DFT results

According to rigid-ion Morse (force field), BaSr2Ti3O9 in P-3m1 has a mean atomic volume of 12 Å³ per atom.
When unstrained C4H10N2O4 (Pccn) is measured, the volume is 8.60 Å³/atom (293 K, diffraction). At the r²SCAN+D3(BJ)-ATM level, C4H10N2O4 in Pccn (+2% biaxial strain in the (010) plane) shows a mean atomic volume of 9 Å³ per atom.
According to HSE06, La3Ru2Ge3 in C2/m (biaxially strained by +2% in the (010) plane) has a mean atomic volume of 25 Å³ per atom.
According to GGA-PBEsol, ZrV2N in Cmmm has a mean atomic volume of 13 Å³ per atom.
At the GGA-PBEsol level, Sr2SiTeSe3 in P2_1/m shows a mean atomic volume of 28 Å³ per atom.
As measured, unstrained Al2Cu (I4/mcm) has a volume of 14.96 Å³/atom (diffraction). At the r²SCAN level, theta-Al2Cu (biaxially strained by -1.2% in the (100) plane) shows a mean atomic volume of 14 Å³ per atom.
According to Stillinger-Weber (force field), HgZnSeTe in C2 (67% unlike-species pairs, P1 ordering) has a mean atomic volume of 28 Å³ per atom.
According to r²SCAN0, Si3GeC4 in Amm2 (at 12 GPa) has a mean atomic volume of 10 Å³ per atom.
Experiment gives Sb2S3 (Pnma) a volume of 24.25 Å³/atom (diffraction). According to LDA, Sb2S3 in P2_1/m has a mean atomic volume of 24 Å³ per atom.
At the GGA-PBEsol level, Na2CoF2Cl2 in C2/m (spin-parallel state) shows a mean atomic volume of 17 Å³ per atom.
Measurements on unstrained CdS (F-43m) find a volume of 24.81 Å³/atom (diffraction). At the SCAN+rVV10 level, rock-salt CdS in Fm-3m (+3.6% biaxial strain in the (111) plane) shows a mean atomic volume of 21 Å³ per atom.
At the r²SCAN level, NbW7 in P4/mmm (ε_[110] = +1.2%, uniaxial) shows a mean atomic volume of 16 Å³ per atom.
At the PET-MAD-S 1.6 (machine-learned potential) level, PbZnSSe in R-3m shows a mean atomic volume of 22 Å³ per atom.
According to vdW-DF, thortveitite-type Sc2Ge2O7 has a mean atomic volume of 13 Å³ per atom.
According to HSEsol, Ag3CrH6 in C2/m has a mean atomic volume of 10 Å³ per atom.
In experiments on unstrained PbO2 (P42/mnm), the volume is 13.87 Å³/atom (diffraction). According to LDA, pyrite-type PbO2 in Pa-3 (ε_[001] = +1.5%, uniaxial) has a mean atomic volume of 13 Å³ per atom.
According to GGA-PBEsol, SnGeO4 in I-4m2 has a mean atomic volume of 12 Å³ per atom.
Experimentally, GeO2 (P42/mnm) has a volume of 9.26 Å³/atom (diffraction). According to rev-vdW-DF2, GeO2 in Fm-3m has a mean atomic volume of 9 Å³ per atom.
According to GGA-PBEsol, orthorhombic MnAl6 (ε_[010] = -2.4%, uniaxial) has a mean atomic volume of 15 Å³ per atom.
At the r²SCAN level, KSc2NbO6 in C2/m shows a mean atomic volume of 13 Å³ per atom.
According to GGA-PBEsol, Ta2VFe3 in R-3m has a mean atomic volume of 13 Å³ per atom.
At the PET-OMat-S (machine-learned potential) level, YZn2AlGa in P222_1 shows a mean atomic volume of 18 Å³ per atom.
In experiments on V3O5 (C2/c) at ambient pressure, the volume is 10.17 Å³/atom (diffraction). At the GGA-PBEsol level, high-temperature V3O5 in C2/c (at 2.5 GPa) shows a mean atomic volume of 10 Å³ per atom.
At the LDA level, Sn3Te4 in R-3m (-0.75% biaxial strain in the (0001) plane) shows a mean atomic volume of 31 Å³ per atom.
At the GGA-PBEsol level, Nb2Os3Sn2 in R3m (ε_[0001] = -2%, uniaxial) shows a mean atomic volume of 17 Å³ per atom.
Measurements on unstrained C31H19N3 (Cc) find a volume of 10.31 Å³/atom (102 K, diffraction). At the PET-OMAD-S+D3(BJ) (machine-learned potential) level, C31H19N3 in Cc (biaxially strained by -1% in the (001) plane) shows a mean atomic volume of 10 Å³ per atom.
At the r²SCAN level, Nb4Mo8IrRh3 in Cm (biaxially strained by +3% in the (001) plane) shows a mean atomic volume of 16 Å³ per atom.
At the HSE06 level, CdHgZn2S4 in C2 shows a mean atomic volume of 23 Å³ per atom.
At the r²SCAN level, Hg4P2BrCl in I-4 shows a mean atomic volume of 30 Å³ per atom.
According to HSE06, Cd3HgTe4 in Amm2 has a mean atomic volume of 35 Å³ per atom.
At the GGA-PBEsol level, Pt5Ni7 in Pmmm shows a mean atomic volume of 13 Å³ per atom.
According to rVV10, ZrTaVMoS8 in Pmm2 has a mean atomic volume of 20 Å³ per atom.